Computed values

Task: estimate the LDA result for RuK₂O₂Cl₄ (I4/mmm).
Answer: lowest optical phonon at the zone centre (negative if imaginary) -99.89 cm⁻¹

Task: estimate the LDA result for Mg2La3Ga (Cmmm).
Answer: density of states within about 0.2 eV of the Fermi level 1.082 states/eV per atom

Q: What does vdW-DF3-opt2 give for GaHfCa (P4/nmm)?
A: The density of states within about 0.2 eV of the Fermi level is 0.771 states/eV per atom.

Experimentally, GaN (F-43m) has a Knoop hardness of 17.95 GPa (zincblende). Experimentally, GaN (F-43m) has a Young's modulus of 293 GPa (film, Berkovich nanoindentation). Experimentally, GaN (P63mc) has a shear modulus of 118 GPa and a Poisson's ratio of 0.23 (biaxial strain, survey of literature data, x-ray lattice strain).
Task: estimate the PBEsol result for beta-GaN.
Answer: shear modulus (Hill average) 106.9 GPa, Young's modulus (Hill average) 269.7 GPa, energy relative to the wurtzite structure 5.84 meV/atom, Poisson's ratio (Hill average) 0.261 and Vickers hardness (empirical estimate) 16.14 GPa

In experiments on BaSi2 (orthorhombic, Pnma), the highest zone-centre phonon is 486 cm⁻¹ (film, Raman microscopy).
Q: What does PET-OMat-S (machine-learned potential) give for trigonal BaSi2 (P-3m1) (+2.4% uniaxial strain along [0001]) (remark: without LO-TO splitting)?
A: The highest zone-center phonon is 401 cm-1.

Task: estimate the r2SCAN result for HfMnF₆ (R3̄) (remark: without LO-TO splitting).
Answer: highest zone-center phonon 652 cm-1

Q: What does r2SCAN give for OsRbF₆ (R3̄)?
A: The lowest optical phonon at the zone centre (negative if imaginary) is 75.41 cm⁻¹.

Task: estimate the PBEsol result for Lu₂B₃C (Imm2) (remark: without LO-TO splitting).
Answer: highest zone-center phonon 848 cm-1